At the PBEsol level, Pb2ZrTiO6 [P4mm] (-1% uniaxial strain along [110]) shows a wavenumber of the lowest-lying optical phonon at the Brillouin zone centre (negative if imaginary) of 25.52 1/cm, an average ε∞ of 6.705 and a n∞ (orientational average) of 2.589. In experiments on PbZr0.5Ti0.5O3 (alloy, P4mm), the refractive index is 2.54 (film, ellipsometry at 633 nm). In experiments on PbZr0.5Ti0.5O3 (perovskite, P4mm), the electronic permittivity is 5.64 (film, spectroscopic ellipsometry).

At the PET-OMAD-S+D3(BJ) (machine-learned potential) level, Ga2TeSe [P-6m2, #187] shows a wavenumber of the lowest-lying optical phonon at the Brillouin zone centre (negative if imaginary) of 23.05 1/cm.